Calculated properties

formula & symmetry & functional & remark & result & experiment \\
\hline
Ti$_2$V$_4$CN$_5$ & No. 156 & r2SCAN meta-GGA & - & net magnetic moment μ 0.18 Bohr magnetons per atom & - \\
CsNaMg$_2$P$_2$ & No. 99 & DFT (PBEsol) & - & mean atomic volume 26.3 Å³ per atom & - \\
lanthanum zirconate & No. 227 & HSE06 hybrid DFT & - & mean atomic volume 14.2 Å³ per atom & volume = 14.26 Å³/atom (diffraction) \\
Pb4PtS4Se & R-3m & MACE-MPA-0 (machine-learned potential) & without LO-TO splitting & ω$_{max}$(Γ) 248 cm-1 & - \\